With DFT-r2SCAN, we obtain for Ni2TaSi [P6_3mc, No. 186] a density of 10.97 g/cm³, an energy above competing phases of 86 meV/atom, a cohesive energy of 6.03 eV/atom and a states at Fermi level of 0.65 per eV per atom.

Calculations on HgTa4O11 [C2/c, No. 15] with r2SCANh yield a volume of 12.3 Å³/atom.

Calculations on V2Au3P3 [P-6m2] with r2SCAN+rVV10 yield a calculated band gap of 0.00 eV.

With DFT-r2SCAN, we obtain for Zn3TeO6 [Pna2_1, No. 33] a volume of 11.2 Å³/atom. When Zn3TeO6 (C2/c) is measured, the volume is 11.32 Å³/atom (293 K, diffraction).

With DD-RSH-CAM, we obtain for LiP [P2_1/c, No. 14] a calculated excess of the least direct gap over the band gap by DD-RSH-CAM of 0.32 eV.

Calculations on Na2Ti3Cl8 [R3m] (no spin) with r2SCANh yield a calculated least direct gap of 1.41 eV and a density of 2.82 g/cm³.

With DFT-PBEsol, we obtain for Ta2ReOs [Fm-3m] (compare: elements) a volume in PBEsol of 15.81 Å³ per atom and a formation energy in PBEsol of -0.328 eV per atom.

Calculations on RbAu [Cmcm, No. 63] with DFT-r2SCAN yield an energy of formation of -0.33 eV/atom.

With DFT-r2SCAN, we obtain for V14Fe3B2 [Cmmm, No. 65] a largest atomic moment of 2.56 μB, a magnetisation of 0.08 T and a size of the spin polarisation at Fermi level of 7 %.

Calculations on Mn2Si3O8 [P-1] with DFT-r2SCAN yield a bulk modulus of 72 GPa.

With r2SCAN+rVV10, we obtain for ZnSbCl7 [P-1, No. 2] a volume of 26.3 Å³/atom.

Calculations on GeB2Se5 [I4_1/a, No. 88] with r2SCAN+rVV10 yield a net moment of 0.00 μB/atom.

With DFT-r2SCAN, we obtain for Al3Si [Pm-3m, No. 221] a volume of 15.3 Å³/atom.

Calculations on NiAl5O6(OH)6 [Pmc2_1, No. 26] with r2SCAN+U yield an energy of formation of -2.30 eV/atom.

Calculations on Rb3Na2SiP3 [Ibam, No. 72] with LAK yield an energy of formation of -0.53 eV/atom.

With DFT-r2SCAN, we obtain for Sn [Im-3m, No. 229] a volume of 44.4 Å³/atom. As measured, Sn (I41/amd) has a volume of 27.06 Å³/atom (298 K, diffraction).

With DFT-r2SCAN, we obtain for the (2-1-13) surface of MnCr2VTe6 [R-3] a work function of 5.16 eV.

With r2SCAN+rVV10, we obtain for AgAuIn3AsTe4 [C2, No. 5] (remark: with spin-orbit coupling) an energy above competing phases of 31 meV/atom.

With DFT-r2SCAN, we obtain for the (105) surface of Co2Be [I4/mmm] a work function of 4.67 eV.

Calculations on BaTcO3 [Pm-3m, No. 221] (double counting: following, bands: r2scan, kelvin: 600) with r2SCAN+DMFT at 600 K, paramagnetic yield a lasting local moment by DMFT of 2.48 μB and an instantaneous local moment by DMFT of 2.74 μB.

With DFT-r2SCAN, we obtain for CrTiNb8O7 [P4/mmm] (remark: the magnetic order is undecided) a net moment of 0.00 μB/atom.

Calculations on Co3AlO6 [R3, No. 146] with the RPA on formation and cohesion (on r2SCAN's orbitals) (remark: from ferromagnetic hcp Co) yield a formation energy by the RPA of -1.72 eV per atom.

With r2SCAN+rVV10, we obtain for LaNbF7 [P2_1/c, No. 14] an energy of formation of -3.84 eV/atom.

Calculations on Cu3TaO4 [P-1, No. 2] with DFT-r2SCAN yield a calculated least direct gap of 1.06 eV.